Crystal	Space group	Case	Theory	Remark	Result	observed
Ga2AlAs3	Cm	-	HSE	-	calculated widest gap near the Fermi level 1.580 eV; calculated gap between filled and empty levels 1.580 eV	-
Ag4Ga4S6TeSe	#1	magnesium replacing gallium (site 3 of 4), 12.5% Mg doping	r2SCAN0	doubtful: differences from other cells or methods may come from unequal k-meshes, smearings or other settings	calculated widest gap near the Fermi level 2.013 eV	-
rutile SnO2	#136	-	r2SCANh	-	calculated widest gap near the Fermi level 2.094 eV; calculated gap between filled and empty levels 2.094 eV	band gap 3.59 eV
ordered MoSe1.5Te0.5	#31	-	HSEsol	-	calculated widest gap near the Fermi level 1.156 eV; calculated gap between filled and empty levels 1.156 eV	MoSe1.5Te0.5 (alloy, P63/mmc): optical gap 1.42 eV (1 layer, photoluminescence peak)
RbNaH2	P4/mmm	Sr substituting for Rb, 1 in 8	GGA-PBE	-	calculated widest gap near the Fermi level 1.969 eV; calculated gap between filled and empty levels 0.000 eV	-
YLuSi2O7	#5	nitrogen replacing oxygen (site 3 of 4), 14.3% N doping	HSE06@PBE	-	calculated widest gap near the Fermi level 3.095 eV; calculated gap between filled and empty levels 2.260 eV; net spin moment of the cell 1 μB; largest spin moment on one atom 0.265 μB	-
InGaAlP3	#8	neutral aluminum-on-phosphorus antisite (next to 2 Al, 1 Ga and 1 In), 36-atom simulation cell	PBE0	doubtful	calculated widest gap near the Fermi level 1.286 eV; net spin moment of the cell 2 μB	-
Sc4Y2O9	R3	neutral Sc-on-Y antisite (7-fold site), 60-atom cell	HSE	-	calculated widest gap near the Fermi level 5.325 eV; calculated gap between filled and empty levels 5.325 eV	-
aktashite (Cu6Hg3As4S12)	-	phosphorus replacing sulfur (site 4 of 4), site fraction 1/12	GGA-PBEsol	-	calculated widest gap near the Fermi level 0.286 eV; calculated gap between filled and empty levels 0.000 eV	-
ordered Ge2.5Si0.5N4	#6	neutral germanium monovacancy (site 4 of 5), 28-atom simulation cell	r²SCAN	-	calculated widest gap near the Fermi level 1.413 eV; calculated gap between filled and empty levels 0.000 eV	-
rock-salt LiCl	Fm-3m	neutral Cl vacancy, 32-atom cell	HSE	-	calculated widest gap near the Fermi level 4.646 eV; calculated gap between filled and empty levels 1.617 eV; net spin moment of the cell 1 μB; largest spin moment on one atom 0.018 μB	undoped LiCl (Fm-3m): band gap 9.4 eV
B3PSb2	#156	+1% biaxial strain in the (0001) plane ({111} of the parent cubic lattice)	GGA-PBE	-	calculated widest gap near the Fermi level 0.559 eV; calculated gap between filled and empty levels 0.559 eV	-
Ta2O5	#55	neutral oxygen monovacancy (site 2 of 3), 28-atom simulation cell	SCAN	-	calculated widest gap near the Fermi level 2.324 eV; calculated gap between filled and empty levels 1.143 eV	undoped Ta2O5 (phase not stated): band gap 3.85 eV (crystalline)
GaS	-	Cd substituting for Ga in a sheet, 1 in 18	PBE0@PBE	-	calculated widest gap near the Fermi level 2.289 eV; calculated gap between filled and empty levels 1.547 eV; net spin moment of the cell 1 μB; largest spin moment on one atom 0.122 μB	-
SrWO4	C2/c	Mo substituting for W, 1 in 4	HSE	-	calculated widest gap near the Fermi level 5.453 eV; calculated gap between filled and empty levels 5.453 eV	-
zincblende Si0.5Ge0.5	#216	-	AM05	-	calculated widest gap near the Fermi level 0.529 eV; calculated gap between filled and empty levels 0.529 eV	Si0.5Ge0.5 (alloy, amorphous): optical gap 1.43 eV (film, hydrogenated a-Si,Ge:H, about 50 at.% Ge, magnetron sputtered, Tauc plot)
quartz-type BeF2	#152	-	r2SCANh	-	calculated widest gap near the Fermi level 10.13 eV; calculated gap between filled and empty levels 10.13 eV	-
GeSi2N4	Pm	neutral N vacancy (site 6 of 8), 28-atom cell	PBE0	doubtful: the run may have ended in a false, metastable or unconverged electronic or spin state	calculated widest gap near the Fermi level 1.531 eV; calculated gap between filled and empty levels 0.000 eV; net spin moment of the cell 0.250 μB; largest spin moment on one atom 0.060 μB	-
SiO2	#19	germanium replacing silicon (site 1 of 2), site fraction 1/8	PBE+D3(BJ)	-	calculated widest gap near the Fermi level 5.163 eV; calculated gap between filled and empty levels 5.163 eV	undoped SiO2 (amorphous, fused silica): band gap 8.9 eV
WMoS2Te2	-	2D sheet, at an in-plane biaxial strain of +2.4%	HSE03	-	calculated widest gap near the Fermi level 1.416 eV; calculated gap between filled and empty levels 1.416 eV	-
Si5Ge3	P-43m	Sb substituting for Si (next to 4 Si), 1 in 40	GGA-PBE	-	calculated widest gap near the Fermi level 0.576 eV; calculated gap between filled and empty levels 0.000 eV	-
ordered Ga0.5Al1.5O3	#146	neutral oxygen monovacancy (site 1 of 2), 40-atom simulation cell	PBE0@PBE	-	calculated widest gap near the Fermi level 5.611 eV; calculated gap between filled and empty levels 5.611 eV	Ga0.5Al1.5O3 (alloy, R-3c): band gap 7.88 eV (film, XPS energy-loss onset)
SiSn	Cm	Ge substituting for Si (site 5 of 5), 1 in 15	GGA-PBE	-	calculated widest gap near the Fermi level 0.244 eV; calculated gap between filled and empty levels 0.244 eV	-
NaBiTe2	#166	tin replacing bismuth, site fraction 1/7	GGA-PBE	doubtful: the moment doesn't fit the electron count, so bands are partly filled on this k-mesh	calculated widest gap near the Fermi level 0.618 eV; calculated gap between filled and empty levels 0.000 eV	-